{"formula": "Na3CuI4", "sg": "P-43m", "xc": "r2SCAN meta-GGA", "bulk modulus B [GPa]": 16}
{"formula": "ε-titanium(II) hydride", "xc": "SevenNet-l3i5 (machine-learned potential)", "bulk modulus B [GPa]": 160, "experiment": "bulk modulus 142 GPa (powder, synchrotron X-ray diffraction to 90 GPa)"}
{"formula": "rock-salt MgSe", "sg": "Fm-3m", "xc": "r2SCAN meta-GGA", "bulk modulus B [GPa]": 66, "experiment": "bulk modulus 62.8 GPa (powder, energy-dispersive X-ray diffraction under pressure)"}
{"formula": "Au3Zn2", "sg": "R-3m", "xc": "DFT (PBEsol)", "bulk modulus B [GPa]": 162}
{"formula": "Cd2HgS2Se", "sg": "#156", "xc": "Stillinger-Weber (force field)", "bulk modulus B [GPa]": 59}
{"formula": "ordered Sc0.8In0.2N", "sg": "#166", "xc": "PET-MAD-S 1.6 (machine-learned potential)", "bulk modulus B [GPa]": 197}
{"formula": "Au3INRb", "sg": "#156", "xc": "PET-OMAD-S (machine-learned potential)", "bulk modulus B [GPa]": 20}
{"formula": "LiPSe2", "sg": "#12", "xc": "r2SCAN+D3(BJ)", "bulk modulus B [GPa]": 24}
{"formula": "VW2Ge3Si3", "sg": "I4mm", "xc": "PET-OMat-S (machine-learned potential)", "bulk modulus B [GPa]": 175}
{"formula": "AlZn2Zr", "sg": "#123", "xc": "DFT (PBEsol)", "bulk modulus B [GPa]": 112}
{"formula": "AgCu2Al", "sg": "F-43m", "xc": "PET-MAD-S 1.6 (machine-learned potential)", "bulk modulus B [GPa]": 125}
{"formula": "CaO2SSn", "sg": "#123", "case": "same cell size and shape as CaTiO2S", "xc": "DFT (PBE)", "bulk modulus B [GPa]": 173}
{"formula": "BaS2", "sg": "C2/c", "xc": "WC", "bulk modulus B [GPa]": 41}
{"formula": "AlAs3Ga2", "sg": "#8", "xc": "MACE-MPA-0 (machine-learned potential)", "bulk modulus B [GPa]": 71}
{"formula": "aluminium (Al)", "sg": "#225", "xc": "PBEsol+D3(BJ)", "bulk modulus B [GPa]": 92, "experiment": "bulk modulus 70 GPa (approximate)"}
{"formula": "ordered CdTe0.25Se0.5S0.25", "sg": "#111", "xc": "PET-OMat-S+D3(BJ) (machine-learned potential)", "bulk modulus B [GPa]": 48}